Calculated properties

Q: What does r²SCAN give for HfTiP [P-62m, #189] ([11-20] axis strained uniaxially by +1%)?
A: The a-axis length is 6.775 Å, the c-axis lattice parameter is 3.608 Å, the ρ is 8.883 g/cm^3, the average nearest-neighbor distance is 2.585 Å, the minimum distance from Hf to its nearest neighbors is 2.730 Å and the longest Hf bond length in the first coordination shell is 3.037 Å.

Task: estimate the ωB97X result for scheelite-type CaMoO4 [I4_1/a, #88] ([110], [001] shear strain component = +2.25%).
Answer: computed smallest direct gap 10.21 eV
In the lab, unstrained CaMoO4 (I41/a) shows a band gap of 3.87 eV (powder, optical band gap).

Task: estimate the HSE06 result for BiAlF6 [R-3, #148].
Answer: computed E_gap 7.09 eV

Q: What does r²SCAN give for AgLi2PSe4 [I-42m]?
A: The cell volume per atom is 23.2 Å3/atom.

Q: What does PBE0-1/3 give for stannite Cu2ZnGeSe4 [I-42m] (+2.25% biaxial strain in the (110) plane)?
A: The energy difference ΔE with respect to the unstrained lattice is 8.426 meV atom⁻¹ and the mean biaxial stress (tension positive) is 2.678 GPa.

Task: estimate the AM05 result for Ba4SbAsBr2 [I-4m2, #119].
Answer: cell volume per atom 39.5 Å3/atom

Task: estimate the WC result for γ-MnS (under an applied pressure of 3 GPa) (remark: not the ground state).
Answer: N(E) within ~0.2 eV of E_F 0.746 states/eV per atom, mean carrier speed at the Fermi energy 2.322 10⁵ m/s and spin polarisation in the vicinity of the Fermi level -38.90 %

Q: What does EAM (force field) give for Co3Pt2PdNi2 [Pmmm] (+2.4% uniaxial strain along [001])?
A: The cell volume per atom is 12.3 Å3/atom.

Q: What does r2SCAN+rVV10 give for LaScAl2O6 [P4/mmm, #123] (under an applied pressure of 3 GPa)?
A: The hole effective mass (harmonic mean over directions) is 0.850 m_e.

Q: What does HSE06 give for In2Cu2Hf2Se5S [Pm] (+1.5% uniaxial strain along [100])?
A: The computed smallest direct gap is 0.952 eV.

Task: estimate the r²SCAN result for Cu2GeS3 [Imm2, #44] (under an applied pressure of 2.5 GPa).
Answer: longest S bond length in the first coordination shell 2.336 Å and volume change -2.808 %

Q: What does r²SCAN give for LaAgGa [P6_3/mmc, #194]?
A: The ρ is 7.243 g/cm^3, the average nearest-neighbor distance is 2.903 Å, the a-axis length is 4.675 Å, the c-axis lattice parameter is 7.668 Å and the average distance from the Ag site to its 3 nearest neighbors is 2.699 Å.

Q: What does LDA give for MoCo3 [P4/mmm, #123]?
A: The net spin moment is 0.80 μB per atom.

Q: What does HSE06 give for Ni2Pd2Cu [Cmcm] (remark: doubtful: the cell isn't fully relaxed)?
A: The computed E_gap is 0.00 eV.

Task: estimate the mBJ result for orthorhombic KNbO3 (remark: doubtful).
Answer: hole effective mass (harmonic mean over directions) 1.892 m_e

Q: What does LDA give for IrRh3Pt12 [Imm2, #44]?
A: The N(E) within ~0.4 eV of E_F is 1.642 states/eV per atom.

Q: What does PBEsol give for NaCdAsO4 [I-4, #82]?
A: The computed E_gap is 2.35 eV.

Task: estimate the optB88-vdW result for NiCo2TiO6 [R3] (remark: doubtful: it includes the strain energy of another functional's geometry).
Answer: formation energy -1.90 eV atom⁻¹

Task: estimate the HISS result for Sr6LiMgIn4 [C2/m, #12] ([100] axis strained uniaxially by -1.5%).
Answer: N(E) within ~0.4 eV of E_F 0.592 states/eV per atom

Q: What does PBEsol give for ordered Ga0.75Al0.25N [P3m1, #156]?
A: The computed smallest direct gap is 2.269 eV.
Measurements on Ga0.75Al0.25N (alloy, P63mc) find a band gap of 3.95 eV (film, 106 nm, 300 K, spectroscopic ellipsometry).

Task: estimate the r²SCAN result for FeIr4AgGa2 [P4/mmm, #123].
Answer: net spin moment 0.55 μB per atom

Task: estimate the SevenNet-l3i5 (machine-learned potential) result for CuHf [Pm-3m, #221].
Answer: isotropic aggregate V_P 3.889 km s⁻¹, speed of sound (shear waves, polycrystal) 1.684 km s⁻¹ and Debye temperature Θ_D from the average sound velocity 220.5 K

Q: What does LDA give for Au5In2 [Cccm, #66]?
A: The N(E) within ~0.4 eV of E_F is 0.323 states/eV per atom.

Task: estimate the r²SCAN result for PdNi5Te6Se2 [R3m, #160] ((0001) biaxial strain, ε = +1%).
Answer: a-axis length 7.503 Å, c-axis lattice parameter 18.42 Å, ρ 7.342 g/cm^3, average nearest-neighbor distance 2.473 Å, minimum distance from Ni to its nearest neighbors 2.339 Å and longest Ni bond length in the first coordination shell 2.595 Å